[GGA-PBEsol] YOI [P4/nmm]: calculated smallest valence-to-conduction band gap at the same k-point = 3.546 eV
[LDA] Al₅PAs₄ [I-4m2]: calculated smallest valence-to-conduction band gap at the same k-point = 1.504 eV
[LAK] HgZnSeTe [P3m1], (11-20)-oriented surface, t_film = 6.5 Å: calculated smallest valence-to-conduction band gap at the same k-point = 1.692 eV
[HSE06@PBE] CsICl₂ [R-3m], (11-20)-oriented surface, t_film = 15.0 Å: calculated smallest valence-to-conduction band gap at the same k-point = 3.403 eV
[GGA-PBEsol] CdTeMoO₆ [P-42₁m], two-dimensional crystal, 2 monolayers: calculated smallest valence-to-conduction band gap at the same k-point = 3.017 eV; vs observed: bulk CdTeMoO6 (tetragonal, P-421m): band gap 3.59 eV
[HSE06@PBE] Ge₅SiAsP₅ [Cm], two-dimensional crystal, 3 monolayers: calculated smallest valence-to-conduction band gap at the same k-point = 1.342 eV
[GLLB-SC] CdHgZnTe₃, (010) slab, approximately 9 Å in thickness, {100}-oriented in the parent tetragonal frame, selenium in place of the outermost tellurium: calculated smallest valence-to-conduction band gap at the same k-point = 1.520 eV
[r²SCAN] NaYbS₂ [R-3m] (remark: 4f levels left out): calculated smallest valence-to-conduction band gap at the same k-point = 3.705 eV
[HSE] Al₂PAs [R3m], (11-20)-oriented surface, t_film = 9.9 Å: calculated smallest valence-to-conduction band gap at the same k-point = 1.932 eV
[PW91] diamond cubic Si [Fd-3m]: calculated smallest valence-to-conduction band gap at the same k-point = 2.577 eV; vs observed: smallest direct gap 3.4 eV (298 K, at Γ)
[SCAN] wurtzite SiGe, (10-10)-oriented surface, 16.9-Å-thick slab passivated with hydrogen: calculated smallest valence-to-conduction band gap at the same k-point = 0.856 eV
[HSE06@PBE] KSbS₂ [C2/c], (0 0 1)-oriented surface, t_film = 11.9 Å: calculated smallest valence-to-conduction band gap at the same k-point = 2.166 eV; vs observed: bulk KSbS2 (C2/c): band gap 1.67 eV (polycrystal, 300 K, database entry flagged as not calculated)